formula & symmetry & case & theory & remark & calculated energy band gap [eV] & observed \\
\hline
Pd7Cd & Fm-3m & - & HISS+SOC & - & 0.0 & - \\
Sn3SeS5 & R3 & -2.25% uniaxial strain along [11-20], other dimensions held & GW (G0W0 from r2SCAN) & - & 2.2 & - \\
InTi2LaC & P4/mmm & on the lattice of LaTi2AlC & SCAN+rVV10 & - & 0.0 & - \\
WZrS3Te & P3m1 & - & vdW-DF2 & - & 0.0 & - \\
CIN & R3m & at 2 GPa & HSE06+D3 & - & 5.4 & - \\
Sn2TiO4 & P-3m1 & - & HSE06 & - & 2.6 & Sn2TiO4 (P42/mbc): optical gap 1.5 eV (roughly, the onset of the photovoltage, at an unstated temperature, by surface photovoltage spectroscopy, on a powder) \\
Na2HgO2 & I4/mmm & - & GLLB-SC & - & 4.0 & - \\
Mg2GeSiAs4 & I-4 & on the lattice of Mg2SnSiAs4 & CAM-B3LYP & - & 4.0 & - \\
PtNb2Hf & P42/mmc & - & PBEsol & - & 0.0 & - \\
RbO2Cl & Cmcm & -0.5% biaxial strain in the (001) plane & MVS & - & 3.0 & - \\
Ag3AsSe4 & P-43m & -2.4% biaxial strain in the (111) plane, other dimensions held & HSE06 & doubtful & 0.3 & - \\
Mo2SSe3 & C2/m & - & BEEF-vdW & - & 1.1 & - \\